{"compound": "Mg2ZnO3", "space_group": "P3m1", "system": "at 6 GPa", "method": "GGA-PBEsol", "volume per atom [Å³/atom]": 11.3}
{"compound": "zinc-blende BeS", "space_group": "F-43m", "method": "r²SCAN", "volume per atom [Å³/atom]": 14.4}
{"compound": "wurtzite GaP", "system": "-2.25% biaxial strain in the (11-20) plane", "observed": "unstrained GaP (F-43m): volume 20.24 Å³/atom (diffraction)", "method": "DFT-LDA", "volume per atom [Å³/atom]": 19.5}
{"compound": "tetragonal MgHgSi2Sb4", "space_group": "I-4", "method": "r²SCAN", "volume per atom [Å³/atom]": 30.2}
{"compound": "Co5In3", "space_group": "Im-3m", "method": "MACE-MPA-0 (machine-learned potential)", "volume per atom [Å³/atom]": 14.3}
{"compound": "orthorhombic La2OS2", "space_group": "Ibam", "method": "TM", "volume per atom [Å³/atom]": 22.1}
{"compound": "rhombohedral GaB", "space_group": "R3m", "method": "r²SCAN", "volume per atom [Å³/atom]": 12.1}
{"compound": "tetragonal CuCd2GaSe4", "space_group": "I-4", "system": "-1.2% biaxial strain in the (110) plane", "method": "GGA-PBEsol", "volume per atom [Å³/atom]": 24.2}
{"compound": "trigonal CaInFeF6", "space_group": "P3m1", "method": "GGA-PBEsol", "volume per atom [Å³/atom]": 13.9}
{"compound": "rhombohedral CrAl3Ga", "space_group": "R-3m", "method": "r²SCAN", "volume per atom [Å³/atom]": 18.0}
{"compound": "Co4Hf3Ga", "space_group": "Im-3m", "method": "r²SCAN", "volume per atom [Å³/atom]": 14.8}
{"compound": "cubic Ag3Co4Si4", "space_group": "I-43m", "method": "r²SCAN", "volume per atom [Å³/atom]": 14.5}
{"compound": "BN", "space_group": "P-6m2", "system": "at 1.5 GPa", "observed": "BN (F-43m) at ambient pressure: volume 5.91 Å³/atom (diffraction)", "method": "GFN1-xTB (tight binding)", "volume per atom [Å³/atom]": 8.5}
{"compound": "orthorhombic BAl3N3P", "space_group": "Amm2", "method": "PET-OMat-S (machine-learned potential)", "volume per atom [Å³/atom]": 11.3}
{"compound": "tetragonal Ta4Mn", "space_group": "I4/m", "method": "PET-OMat-S (machine-learned potential)", "volume per atom [Å³/atom]": 16.8}
{"compound": "orthorhombic HfNbNiSi3", "space_group": "Amm2", "method": "MACE-MPA-0 (machine-learned potential)", "volume per atom [Å³/atom]": 15.4}